orthorhombic Al$_{6}$As$_{5}$Sb [Pmm2] was studied in r2SCAN, where its unit-cell edge length a equals 4.074 Å, its lattice constant b equals 12.24 Å and its lattice constant c equals 5.749 Å.
Within HSE06, a neutral C vacancy (site 2 of 2) in HfTi6SiC4 [P-6m2] (48-atom cell, from the pure elements) (remark: doubtful: it includes the strain energy of another functional's geometry) is found to have a formation energy of 2.41 eV.
The (10-10) surface of Y3RuAl3Sn2 [P-62m] (6.2 Å film) was studied in r2SCAN+SOC (remark: doubtful: it includes the strain energy of another functional's geometry), where its γ$_{surf}$ equals 1.17 J/m2.
the monoclinic ordered CdS$_{0.25}$Se$_{0.75}$ (010) surface [C2/m] (t$_{film}$ = 3.9 Å) was studied in LDA, where its computed band gap equals 1.03 eV.
Sn6Se5 [C2/m] was studied in LDA, where its near-Fermi-level density of states (DOS, window half-width ≈ 0.4 eV) equals 0.337 states/eV per atom.
Co$_{\mathrm{Cu}}$ in β-CCuNS [P6$_{3}$mc] (1-in-8 replacement) was studied in r2SCAN+rVV10, where its computed max. energy gap near E$_{F}$ equals 1.545 eV and its computed E$_{gap}$ (HOMO-LUMO) equals 1.545 eV. As measured, undoped CCuNS (P63mc) has a band gap of 3.6 eV.
Within SevenNet-l3i5 (machine-learned potential), Ti5In [Amm2] is found to have a bulk modulus B of 108 GPa.
Within HSE06, the orthorhombic BrCs$_{2}$I$_{3}$Pb (010) surface [Immm] (t$_{film}$ = 9.3 Å) is found to have an average nearest-neighbor distance of 3.318 Å, a film thickness t from the outermost nuclear positions of 6.479 Å and a shortest interatomic distance d$_{min}$ of 2.979 Å.
Within r2SCAN, L-LiO$_{8}$Ta$_{3}$ is found to have a computed band gap of 4.18 eV.
Within HSE06, the monoclinic AlAuCaMg (001) surface [C2/m] (t$_{film}$ = 15.1 Å) is found to have a WF of 3.25 eV.
Within r2SCAN, SrCaZr2O6 [Pmn21] is found to have a median optical excitation energy of 8.862 eV and a ΔE$_{mix}$ vs. Pnma SrZrO$_{3}$ and Pnma CaZrO$_{3}$ of 8.290 meV/atom.
Cd$_{\mathrm{Pd}}$ in hexagonal Cu$_{6}$PdZn [P$\bar{6}$m2] (1-in-6 replacement) was studied in r2SCAN, where its substitution energy equals 0.72 eV.
P substituting for Se in 1T-SnSe2 [P-3m1] (1 in 18) was studied in HSE06+D3(BJ) (remark: doubtful: it includes the strain energy of another functional's geometry), where its substitution energy equals 2.20 eV.
the tetragonal CdMg$_{2}$N$_{2}$ (110) surface [I4/mmm] (t$_{film}$ = 4.4 Å) was studied in HSE06, where its computed band gap equals 1.48 eV.
the tetragonal BaCuFSe (100) surface [P4/nmm] (t$_{film}$ = 8.3 Å) was studied in r2SCAN, where its ionization energy equals 3.44 eV. Measurements on BaCuFSe (P4/nmm) find an ionisation energy of 5.17 eV (film, XPS/UPS).
A neutral Ca vacancy (site 1 of 2) in Ca2ZrSnN4 [P2/m] (32-atom cell, from the pure elements) was studied in LDA (remark: doubtful: it includes the strain energy of another functional's geometry), where its formation energy equals 6.45 eV.
The (100) surface of ThNiSi [I41md] (8.1 Å film) was studied in PBEsol, where its WF equals 3.82 eV.
Within rev-vdW-DF2, monoclinic Nb$_{9}$Se$_{2}$Te$_{4}$ [C2/m] is found to have a formation energy per atom of -0.43 eV atom⁻¹.
Within PBEsol, the rhombohedral Cu$_{3}$Ni (11$\bar{2}$0) surface [R$\bar{3}$m] (t$_{film}$ = 5.0 Å) is found to have a computed band gap of 0.00 eV. Measurements on bulk Cu0.75Ni0.25 (alloy, Fm-3m) find a band gap of 0 eV (metallic, no gap).
Within PBEsol, the (001) surface of AgSbS2 [P2/c] (16.2 Å film) is found to have a computed band gap of 0.34 eV. As measured, bulk AgSbS2 (phase not stated) has a band gap of 1.73 eV.
A neutral Si-on-Ge antisite in Zr2Ti2GeSi [P4mm] (24-atom cell, from the pure elements) was studied in r2SCAN, where its formation energy equals -0.01 eV.
the monoclinic ordered Hg$_{0.5}$Zn$_{0.5}$S (010) surface [Cm] (t$_{film}$ = 3.9 Å) was studied in HSE06, where its ionization energy equals 6.40 eV.
He$_{\mathrm{i}}$ (q = 0) in tetragonal GeO$_{2}$ (germanium oxide) [I$\bar{4}$2d] (germanium-rich, 24 atoms/cell) was studied in PET-OMat-S (machine-learned potential), where its formation energy equals 0.26 eV.
Within r2SCAN+D3(BJ), tetragonal zircon bismuth orthovanadate [I4$_{1}$/amd] is found to have a computed max. energy gap near E$_{F}$ of 2.816 eV and a computed E$_{gap}$ (HOMO-LUMO) of 2.816 eV.